Crystal	Space group	Method	Remark	Calculated band gap [eV]	observed
CsF9InNaO2Y2	Amm2, #38	HSE	-	5.62	-
O18Pb2SnTi3W3	P-1, #2	HSE	-	2.76	-
AgAlO2	Pna21	HSE	-	2.39	band gap = 2.95 eV (orthorhombic β)
barium monoaluminate	P-31m, #162	r2SCANh	-	5.99	BaAl2O4 (P63): band gap = 5.8 eV (approximate)
Ag2CdGeS4	Pna2_1, #33	r²SCAN	-	1.32	band gap = 2.32 eV (UV/vis/NIR diffuse reflectance)
Li2NO15Sb8ScZr	C2, #5	r2SCAN+rVV10	-	2.48	-
As3Ge2PZn2	C2, #5	HSE	-	1.30	-
InGa10N11 (indium gallium nitride)	Imm2, #44	HSE	-	2.43	-
CuAu-ordered AsGa2P	-	HSE	-	1.87	GaP0.5As0.5 (alloy, F-43m): band gap = 2.05 eV
CsRbPb2	I41/acd	HSE	-	0.78	-
chromium dihydride	R-3m, #166	HSE06+D3	-	0.00	-
Y3Te2Se2	Cmmm	r2SCAN+rVV10	-	0.00	-
Hf2TiNb3O9N3	P21	HSEsol	-	3.60	-
10H-zinc sulphide	-	r²SCAN	-	2.72	ZnS (β (cubic)): band gap = 3.6 eV (direct)
ZnAl2TiN4 (zinc aluminum titanium nitride)	Pmn2_1, #31	r²SCAN	-	3.55	-
BeTa2O6	P42/mnm	DD-r2SCANH with spin-orbit coupling	-	4.76	-
Bi2Cl2O4Zr	I4/mmm, #139	r²SCAN	-	2.79	-
SrOs3RhB4	P2	r²SCAN	-	0.00	-
AlB4NP4	R3m, #160	DD-r2SCANH	-	2.02	-
Ti4MoC5 (titanium molybdenum carbide)	I4/m, #87	GGA-PBEsol	-	0.00	-
Gd5Sc3O12 (gadolinium scandium oxide)	P-1, #2	HSE	-	5.94	-
AlBGeO6Sr	P-3, #147	PBE0	-	6.49	-
CsDyS2 (cesium dysprosium sulfide)	R-3m, #166	HSE	4f levels left out	2.99	-
O9P2Sb2Tl2	P-1, #2	G0W0 with spin-orbit coupling	-	4.79	-